First-principles data

orthorhombic Zn$_2$CdCaO$_4$ (Amm2), +3% biaxial strain in the (010) plane | PBEsol | volume 15.0 Å³ per atom
Ni3S2 (R32) | LDA | volume 12.5 Å³ per atom [experiment: volume 13.50 Å³/atom (diffraction)]
orthorhombic PbSc$_2$S$_4$ (Pnma), +3% uniaxial strain along [001] | MACE-MPA-0 (machine-learned potential) | volume 22.1 Å³ per atom [experiment: unstrained PbSc2S4 (Pnma): volume 21.40 Å³/atom (diffraction)]
orthorhombic ordered In$_{0.5}$Ga$_{0.5}$P$_{0.5}$As$_{0.5}$ (Pmm2), +1% biaxial strain in the (100) plane | r2SCAN | volume 24.6 Å³ per atom